Computed values

Formula	Symmetry	Theory	Result	experiment
Ba$_{2}$BiCoO$_{6}$	I4/mmm	r2SCAN+U	average Bader charge of Ba 1.59 e; average Bader charge of Bi 2.52 e; average Bader charge of Co 1.75 e; average Bader charge of O -1.24 e	-
FrLiZnS$_{2}$	I$\bar{4}$m2	r2SCAN shifted to the HSE06 gap	real part of the refractive index at 589 nm with the electric field perpendicular to c 2.20; n (E ∥ c, λ = 589 nm) 2.14	-
MgRh$_{2}$Al$_{10}$	Cmcm	DFT (r2SCAN)	mean atomic volume 15.9 A^3/atom	-
YZr$_{3}$Al$_{8}$	P3m1	DFT (r2SCAN)	yttrium 4d occupation number per atom 2.3; band center ε_4d − E$_{F}$ of occupied Y states -2.01 eV; zirconium 4d occupation number per atom 3.2; band center ε_4d − E$_{F}$ of occupied Zr states -1.65 eV; aluminum 3p occupation number per atom 2.3; band center ε_3p − E$_{F}$ of occupied Al states -3.52 eV	-
Mg4NiAu2	R-3m	DFT (r2SCAN)	wavelength of the dip in reflectivity 550 nm; reflectivity at the dip 59 %	-
Ti$_{2}$FeB$_{2}$	Cmmm	DFT (r2SCAN)	unscreened intraband plasma energy 4.23 eV; minimum unscreened ħω_p over polarizations 2.66 eV; lowest plasmon energy ħω_pl 21.02 eV; solar-weighted absorptance of an optically thick sample 45 %; T$_{vis}$ of a 10 nm film 23 %; energy width ΔE of the hyperbolic window 0.00 eV	-
ScAu$_{2}$Sn	Fm$\bar{3}$m	DFT (r2SCAN)	Fermi-level density of states 0.33 per eV per atom	-
Zr$_{5}$Al$_{3}$S	P6$_{3}$/mcm	DFT (r2SCAN)	mean atomic volume 19.8 A^3/atom	-
LaTi2Ni2	I4/mmm	DFT (r2SCAN)	average QTAIM atomic volume of La 22.7 Å^3; average QTAIM atomic volume of Ti 12.4 Å^3; average QTAIM atomic volume of Ni 21.8 Å^3	-
Ti5Fe4Ni	P4/mmm	DFT (r2SCAN)	shear modulus 76.1 GPa; modulus of elasticity 190 GPa; Poisson's ratio ν 0.25; crystallographic density D$_{x}$ 6.60 g/cm^3; bulk modulus 124 GPa; elastic anisotropy (universal index) 0.09	-
RbCuHfTe$_{3}$	P2$_{1}$/m	r2SCAN+rVV10	E$_{form}$ -0.91 eV/atom	-
LiAlP$_{2}$Se$_{6}$	C2	r2SCAN+rVV10	effective electron mass at 8° to the a direction 0.58 m₀; b-axis electron effective mass 0.81 m₀; electron effective mass at 8° from c* 4.8 m₀	-
LaOS	Cmce	hybrid DFT (HSE06)	theoretical E$_{g}$ 2.50 eV	band gap 2.56 eV (powder, diffuse reflectance)
ordered SrAuSb$_{0.5}$As$_{0.5}$	P$\bar{6}$m2	r2SCAN+rVV10	arsenic 4s occupation number per atom 1.8; band center ε_4s − E$_{F}$ of occupied As states -11.52 eV; arsenic 4p occupation number per atom 4.4; band center ε_4p − E$_{F}$ of occupied As states -3.28 eV	-
CsPa2Br8	P-1	r2SCAN+rVV10	bromine 4p band centre (filled states only, valence band top at zero) -3.77 eV	-
ZnK2RbCl5	I4/mcm	r2SCAN+rVV10 shifted to the HSE06 gap	real part of the refractive index at 589 nm with the electric field perpendicular to c 1.65; n (E ∥ c, λ = 589 nm) 1.67	-